SrSiO3 (Pm-3m), -0.8% uniaxial strain along [110] by PBEsol (remark: without LO-TO splitting) → maximum zone-center phonon frequency (no LO-TO splitting) 641 cm⁻¹
BaZrO3 (Cmmm) by MACE-MPA-0 (machine-learned potential) (remark: without LO-TO splitting) → maximum zone-center phonon frequency (no LO-TO splitting) 634 cm⁻¹ [measured: BaZrO3 (cubic perovskite, Pm-3m): highest zone-centre phonon 516 cm⁻¹ (single crystal, infrared reflectivity with Kramers-Kronig analysis)]
WTiZrSnS₈ (P1̄, triclinic) by SevenNet-l3i5 (machine-learned potential) (remark: without LO-TO splitting) → maximum zone-center phonon frequency (no LO-TO splitting) 319 cm⁻¹
TmBi₂Se₄Br (P4/mmm, tetragonal) by MACE-MPA-0 (machine-learned potential) (remark: without LO-TO splitting) → maximum zone-center phonon frequency (no LO-TO splitting) 178 cm⁻¹
Pt₅SiAs (P4/mmm, tetragonal) by MACE-MPA-0 (machine-learned potential) (remark: without LO-TO splitting) → maximum zone-center phonon frequency (no LO-TO splitting) 244 cm⁻¹
FeCu4S4 (I-42m) by r2SCAN (remark: without LO-TO splitting) → maximum zone-center phonon frequency (no LO-TO splitting) 371 cm⁻¹
Pb3MgS2Se2 (R3m) by PET-OMat-S (machine-learned potential) (remark: without LO-TO splitting) → maximum zone-center phonon frequency (no LO-TO splitting) 257 cm⁻¹
In₄AlGaN₄Sb₂ (P1, triclinic) by r2SCAN (remark: without LO-TO splitting) → maximum zone-center phonon frequency (no LO-TO splitting) 712 cm⁻¹